DFT results

orthorhombic AlO(OH) in Pmn21 by GGA-PBE => bulk modulus B 151 GPa; vs lab value: bulk modulus = 152 GPa (powder, static compression)
hexagonal U2Co3Al in P63/mmc by r²SCAN => maximum on-site magnetic moment 1.21 μ_B, magnetization 0.00 T, magnitude of the spin polarisation P at the Fermi energy 0.0 %, ferromagnetic stabilization energy relative to the lowest competing magnetic order -9 meV per magnetic atom
NbRh2Zn in Fm-3m by r²SCAN => average volume per atom 14.7 Å3/atom
orthorhombic RbSm2NiO5 in Pnma by r2SCAN+U (remark: 4f moments left out; the magnetic order is undecided) => net magnetization 0.11 μB/atom
rhombohedral K2RuSbO6 in R-3 by r²SCAN => average volume per atom 15.0 Å3/atom
Ba7Rh2O11 in I4/mmm by r²SCAN => calculated E_g 0.00 eV
orthorhombic BaPa2TiN5 in Immm by HSE06 => enthalpy of formation -1.65 eV per atom
Ti2Ta3C3Br in P-3m1 by r²SCAN => density 9.97 g/cm³, signed distance to the hull of all other phases (positive above) 33 meV/atom, energy of cohesion 7.29 eV per atom, electronic DOS g(E_F) 0.38 per eV per atom
orthorhombic Rb2MgAu4Te4 in C222 by r2SCAN+rVV10 => density 6.91 g/cm³, energy of cohesion 3.14 eV per atom
tetragonal KMn2SbO in I4mm by r²SCAN => density 4.30 g/cm³, energy of cohesion 3.38 eV per atom, electronic DOS g(E_F) 0.158 per eV per atom
orthorhombic Tl2Cd2Te3 in Cmc21 by r²SCAN => average volume per atom 35.2 Å3/atom
orthorhombic PuTc2O7 in Cmc21 by r²SCAN => enthalpy of formation -2.02 eV per atom